First-principles data

formula; symmetry; system; method; remark; result; measured
rutile GeO2; -; -; PBEsol; -; average volume per atom 9 Å³ per atom; volume 9.26 Å³/atom (diffraction)
alpha-FeNaO2 (11-20); R-3m; 9.2 Å thick film; r2SCAN; not the ground state; max. atomic spin moment m_s 3.887 μ_B; -
MoW2NbSe8; P-6m2; -; rev-vdW-DF2; -; electronic density of states near the Fermi level (within about 0.4 eV) 0.252 states/eV per atom; -
NiBr2; R-3m; 2D sheet, 4-layer slab; PBE+D3(BJ); -; conduction band minimum below the vacuum level 5.3 eV; -
Ba2BiSbO4Cl2; Amm2; neutral Bi-on-Ba antisite (site 2 of 2), 30-atom cell; HSE06; -; "calculated largest energy gap near the Fermi level 2.634 eV; calculated HOMO-LUMO gap 0.942 eV; net magnetic moment of the simulation cell (spin only) 1 μ_B; max. atomic spin moment m_s 0.435 μ_B"; -
SnSi5Ge6; Cm; neutral antisite Sn on the Ge sublattice (Sn_Ge) (site 5 of 6), 36-atom supercell, referenced to the pure elements; PBEsol; -; formation energy 0.3 eV; -
3R-MoSe2; R3m; 2D sheet, 1-layer; r²SCAN+rVV10; -; calculated minimum vertical band gap 1.658 eV; bulk MoSe2 (2H, P63/mmc): smallest direct gap 1.69 eV (single crystal, 77 K, A exciton series limit, E perpendicular to c, exciton absorption series)
ZnMg2O3; P-3m1; neutral antisite Mg on the Zn sublattice (Mg_Zn), 24-atom supercell, referenced to the pure elements; WC; doubtful: it includes the strain energy of another functional's geometry; formation energy -2.7 eV; -
A15 Cr3Si; -; Ge on the Si site (Ge_Si), 1 of 8 replaced; PET-OMat-S (machine-learned potential); -; substitution energy 0.9 eV; -
hexagonal close-packed Lu (0001); -; 10.7 Å thick film; LDA; doubtful: it includes the strain energy of another functional's geometry; surface energy per unit area 1.3 J/m2; -
BiAuO3; Ama2; -; PBEsol; -; "lattice constant a 5.652 Å; cell length b 13.28 Å; c lattice constant 3.956 Å"; -
MoNb (010); Cmmm; 9.1 Å thick film; PBE; -; electronic density of states near the Fermi level (within about 0.2 eV) 0.886 states/eV per atom; -